At the DFT-PBEsol level, Y2BiSbO8 in Cmmm (remark: without LO-TO splitting) shows a highest Γ-point phonon frequency of 702 cm⁻¹. According to DFT-PBEsol, Co2NiGa3 in P-3m1 (remark: without LO-TO splitting) has a highest Γ-point phonon frequency of 246 cm⁻¹. At the SevenNet-l3i5 (machine-learned potential) level, GeRu5Ti4 in P4/mmm, #123 (remark: without LO-TO splitting) shows a highest Γ-point phonon frequency of 363 cm⁻¹. According to SevenNet-0 (machine-learned potential), Ba2PtSi in R3m, #160 (remark: without LO-TO splitting) has a highest Γ-point phonon frequency of 257 cm⁻¹. At the DFT-PBEsol level, Ag2CuMg in Fm-3m, #225 (remark: without LO-TO splitting) shows a highest Γ-point phonon frequency of 259 cm⁻¹. At the DFT-PBEsol level, Sc3SiTe2 in C2/m, #12 (remark: without LO-TO splitting) shows a highest Γ-point phonon frequency of 325 cm⁻¹. According to MACE-MPA-0 (machine-learned potential), CoCrFeGa in F-43m, #216 (remark: without LO-TO splitting) has a highest Γ-point phonon frequency of 236 cm⁻¹. According to MACE-MPA-0 (machine-learned potential), Zr3RuZn2 in P-3m1 (remark: without LO-TO splitting) has a highest Γ-point phonon frequency of 195 cm⁻¹. According to DFT-PBEsol, GaPd4Y5 in P4/mmm, #123 (remark: without LO-TO splitting) has a highest Γ-point phonon frequency of 187 cm⁻¹. According to DFT-PBEsol, PtTa in P4/mmm, #123 (remark: without LO-TO splitting) has a highest Γ-point phonon frequency of 162 cm⁻¹. According to PET-OMat-S (machine-learned potential), ScHf4Zn5 in P4/mmm (remark: without LO-TO splitting) has a highest Γ-point phonon frequency of 210 cm⁻¹. According to MACE-MPA-0 (machine-learned potential), Mg4NiRh in I422, #97 (remark: without LO-TO splitting) has a highest Γ-point phonon frequency of 279 cm⁻¹. At the DFT-PBEsol level, HfIrCoAl in F-43m (remark: without LO-TO splitting) shows a highest Γ-point phonon frequency of 283 cm⁻¹. According to PET-OMat-S (machine-learned potential), Co2Mg3Y2 in Cmmm, #65 (remark: without LO-TO splitting) has a highest Γ-point phonon frequency of 246 cm⁻¹. At the DFT-PBEsol level, LaO3 in Cmcm (remark: without LO-TO splitting) shows a highest Γ-point phonon frequency of 1216 cm⁻¹. According to MACE-MPA-0 (machine-learned potential), Bi2Cs5Cu in R-3m, #166 (remark: without LO-TO splitting) has a highest Γ-point phonon frequency of 179 cm⁻¹. According to SevenNet-l3i5 (machine-learned potential), Cr8Ru5 in R-3m (remark: without LO-TO splitting) has a highest Γ-point phonon frequency of 319 cm⁻¹. At the r2SCAN+D3(BJ) level, CdISb in P21/m, #11 (remark: without LO-TO splitting) shows a highest Γ-point phonon frequency of 193 cm⁻¹. According to MACE-MPA-0 (machine-learned potential), CaRhSi in P4/nmm, #129 (remark: without LO-TO splitting) has a highest Γ-point phonon frequency of 300 cm⁻¹. At the MACE-MPA-0 (machine-learned potential) level, W2Cr in Cmcm (remark: without LO-TO splitting) shows a highest Γ-point phonon frequency of 288 cm⁻¹. According to DFT-PBEsol, Ta4Pt in I4/m (remark: without LO-TO splitting) has a highest Γ-point phonon frequency of 195 cm⁻¹. At the MACE-MPA-0 (machine-learned potential) level, AlGa2Rh4Y in R-3m, #166 (remark: without LO-TO splitting) shows a highest Γ-point phonon frequency of 331 cm⁻¹. According to PET-OMAD-S (machine-learned potential), Al2C2NbZr3 in P3m1, #156 (remark: without LO-TO splitting) has a highest Γ-point phonon frequency of 603 cm⁻¹. At the DFT-PBEsol level, BaGe2Sr in Pmc21, #26 (remark: without LO-TO splitting) shows a highest Γ-point phonon frequency of 196 cm⁻¹. According to DFT-PBEsol, AgCuSb in I4/mmm (remark: without LO-TO splitting) has a highest Γ-point phonon frequency of 176 cm⁻¹. According to SevenNet-0 (machine-learned potential), Ag3Pt2 in I4/mmm, #139 (remark: without LO-TO splitting) has a highest Γ-point phonon frequency of 162 cm⁻¹. At the PET-OMat-S (machine-learned potential) level, MoRh2 in Pnma (remark: without LO-TO splitting) shows a highest Γ-point phonon frequency of 249 cm⁻¹. According to DFT-PBEsol, LaRhScSi2 in I-4m2, #119 (remark: without LO-TO splitting) has a highest Γ-point phonon frequency of 386 cm⁻¹. At the PET-OMat-S (machine-learned potential) level, Ni6PdPt2 in P42/mnm, #136 (remark: without LO-TO splitting) shows a highest Γ-point phonon frequency of 247 cm⁻¹. At the SevenNet-0 (machine-learned potential) level, CoCrPt2 in I4/mmm, #139 (remark: not the ground state; without LO-TO splitting) shows a highest Γ-point phonon frequency of 172 cm⁻¹. According to MACE-MPA-0 (machine-learned potential), CCsNSe in Pnma, #62 (remark: without LO-TO splitting) has a highest Γ-point phonon frequency of 2067 cm⁻¹. In experiments on it, the highest zone-centre phonon is 2057 cm⁻¹ (powder, Raman). At the PET-OMat-S (machine-learned potential) level, MnFeAl in I4mm (remark: without LO-TO splitting) shows a highest Γ-point phonon frequency of 334 cm⁻¹.